First-principles data

Within DFT-LDA, S incorporated on the Sb sublattice (S_Sb) (site 1 of 2) in ordered AlP₀.₂Sb₀.₄As₀.₄ (space group P1, No. 1) (substituted fraction x = 1/6) is found to have a calculated widest gap near the Fermi level of 0.787 eV and a calculated gap between filled and empty levels of 0.000 eV.
Within HSE06 hybrid DFT, a neutral Zn-site vacancy (V_Zn) in ZnGa₂S₂Te₂ (space group P1, No. 1) (35-atom host supercell) is found to have a calculated widest gap near the Fermi level of 1.159 eV and a calculated gap between filled and empty levels of 1.009 eV.
When undoped RuAl2 (Fddd) is measured, the band gap is 0.3 eV (polycrystal, 95% dense, Arrhenius fit of resistivity above 500 K). Within HSE06 hybrid DFT, Ga incorporated on the Al sublattice (Ga_Al) in TiSi2-type RuAl₂ (substituted fraction x = 1/32) is found to have a calculated widest gap near the Fermi level of 0.591 eV and a calculated gap between filled and empty levels of 0.591 eV.
A neutral Mg self-interstitial (Mgᵢ) in cubic perovskite RbMgCl₃ (40-atom host supercell) was studied in DD-RSH-CAM, where its calculated widest gap near the Fermi level equals 4.844 eV and its calculated gap between filled and empty levels equals 2.671 eV.
N incorporated on the O sublattice (N_O) (site 5 of 5) in Cs₂Bi₂O₅ (space group P1, No. 1) (5% N substitution) was studied in HSE06 hybrid DFT (remark: doubtful), where its calculated widest gap near the Fermi level equals 1.017 eV, its calculated gap between filled and empty levels equals 1.017 eV and its net spin moment of the cell equals 1 μB.
Sb incorporated on the Se sublattice (Sb_Se) in ordered Mg₀.₂₅Cd₀.₇₅S₀.₅Se₀.₅ (space group Amm2, No. 38) (substituted fraction x = 1/8) was studied in DD-r2SCANH (remark: doubtful), where its calculated widest gap near the Fermi level equals 1.243 eV, its net spin moment of the cell equals 0.000 μB and its largest spin moment on one atom equals 0.000 μB.
Within HSE06 hybrid DFT, a neutral O-site vacancy (V_O) (site 2 of 4) in YLuGe₂O₇ (space group C2, No. 5) (33-atom host supercell) is found to have a calculated widest gap near the Fermi level of 4.476 eV and a calculated gap between filled and empty levels of 4.476 eV.
Experimentally, FeVO4 (phase I, P-1) has a band gap of 2.1 eV. FeVO₄ (space group I-4m2, No. 119) was studied in EV93, where its calculated widest gap near the Fermi level equals 1.476 eV and its calculated gap between filled and empty levels equals 1.476 eV.